DFT results

We ran optB88-vdW on the (111) surface of ceria (CeO2) [Fm-3m] (15.6 Å film) and found that its E_vac − E_VBM is 6.45 eV. When CeO2 (Fm-3m) is measured, the ionisation energy is 7.7 eV (film, (111) face, photoelectron spectroscopy).
When a (11-20)-oriented surface of Ga2NAs [R3m] (3.6 Å thick film) is calculated with LDA, the E_vac − E_VBM is 5.68 eV.
When a (110)-oriented surface of RbNbS3 [Cmc21] (12.2 Å thick film) is calculated with LDA, the E_vac − E_VBM is 4.74 eV.
We ran HSE06 on a (10-10)-oriented surface of Ag2Cr2TiSe6 [P-31m] (10.8 Å thick film) and found that its E_vac − E_VBM is 5.54 eV.
When a (100)-oriented surface of RbCl3 [P-1] (22.0 Å thick film) is calculated with r2SCAN, the E_vac − E_VBM is 7.12 eV.
We ran r2SCAN+D3(BJ) on a two-dimensional crystal of Hf2ZrTiSe8 [P2] (1-layer-thick film) and found that its E_vac − E_VBM is 5.77 eV.
When a sheet of Bi2In3SbTe9 [Cm] (1 layer) is calculated with LDA (remark: doubtful), the E_vac − E_VBM is 5.39 eV.
We ran MS-B86bl on a (110)-oriented surface of Cd2OS [Cmc21] (7.0 Å thick film) (remark: doubtful: the cells may differ in a second way, such as a distortion that only some of them made, so their differences needn't come from the stated change) and found that its E_vac − E_VBM is 5.81 eV.
When a (001)-oriented surface of ScIrO4 [P21/c] (10.6 Å thick film) is calculated with HSE06, the E_vac − E_VBM is 6.17 eV.
When a (001)-oriented surface of VOF [P41212] (7.6 Å thick film) is calculated with r2SCAN+D3(BJ)-ATM, the E_vac − E_VBM is 3.74 eV.
When a (100) film of Cs2MoOF5 (about 10 Å thick ({110} on the underlying cubic axes), with Cl for the outermost F) is calculated with r2SCAN, the E_vac − E_VBM is 5.66 eV.
We ran HSE06 on a (100)-oriented surface of KPbF2Br [Cmcm] (8.9 Å thick film) and found that its E_vac − E_VBM is 6.93 eV.
We ran r2SCAN+rVV10 on the (100) surface of LiO3 [Imm2] (5.4 Å film) and found that its E_vac − E_VBM is 5.88 eV.
We ran LDA on the (110) surface of CdCN2 [I-42d] (6.9 Å film) and found that its E_vac − E_VBM is 6.32 eV.
When the (11-20) surface of Ga2Al3PAs4 [R3m] (8.0 Å film) is calculated with SCAN+rVV10, the E_vac − E_VBM is 5.53 eV.
We ran PBEsol on a (11-20)-oriented surface of LaAuAsH [P3m1] (13.0 Å thick film) and found that its E_vac − E_VBM is 4.08 eV.